PBE predicts that Mg2SSe (R-3m, no. 166) has a volume per atom of 19.4 Å³ per atom.

r2SCAN gives Sc3Al2InN6 (P-1, no. 2) (P-1 order with 43% unlike pairs) a volume per atom of 10.7 Å³ per atom.

PBE predicts that anatase TiO2 has a volume per atom of 11.7 Å³ per atom. Measurements on TiO2 (I41/amd) find a volume of 11.17 Å³/atom (diffraction).

PET-OMat-S (machine-learned potential) gives HgMnAl4Se8 (F-43m, no. 216) (remark: not the ground state) a volume per atom of 23.1 Å³ per atom.

PBE gives MnNbAs2 (P-3m1, no. 164) (-1% biaxial strain in the (0001) plane) (remark: doubtful: it relaxed to a cell whose proportions differ from the given one's by over 8%) a volume per atom of 17.4 Å³ per atom.

PBE predicts that wurtzite GaSb (P6_3mc, no. 186) has a volume per atom of 29.9 Å³ per atom.

PET-OMAD-S+D3(BJ) (machine-learned potential) predicts that ideal beta-cristobalite GeO2 (Fd-3m, no. 227) has a volume per atom of 20.8 Å³ per atom. When GeO2 (P42/mnm) is measured, the volume is 9.23 Å³/atom (diffraction).

PBE gives 4H-SiC a volume per atom of 10.5 Å³ per atom. In experiments on SiC (24-layer polytype, R3m), the volume is 10.37 Å³/atom (diffraction).

PBE gives KCaCl3 (Pm-3m) a volume per atom of 31.5 Å³ per atom.

PET-OMAD-S (machine-learned potential) gives In5Cl9 (R-3c, no. 167) (-2.4% biaxial strain in the (0001) plane) a volume per atom of 26.1 Å³ per atom. As measured, unstrained In5Cl9 (R-3c) has a volume of 28.01 Å³/atom (diffraction).

SevenNet-0+D3(BJ) (machine-learned potential) predicts that cubic Ca2Si has a volume per atom of 29.4 Å³ per atom.

rigid-ion Morse (force field) predicts that MnCoSn2O6 (R3, no. 146) (-1.2% biaxial strain in the (0001) plane) has a volume per atom of 11.5 Å³ per atom.

rSCAN predicts that GaAl2P3 (I-4m2, no. 119) has a volume per atom of 20.5 Å³ per atom.

PBEsol gives HfZrSnGeO8 (Pm, no. 6) (-1% uniaxial strain along [001]) a volume per atom of 11.7 Å³ per atom.

PBEsol predicts that beta-Sn3N4 (P6_3/m, no. 176) (-3% uniaxial strain along [0001]) has a volume per atom of 16.3 Å³ per atom.

MACE-MPA-0 (machine-learned potential) gives Cd2WMoO8 (P2) (+1.2% uniaxial strain along [001]) a volume per atom of 13.3 Å³ per atom.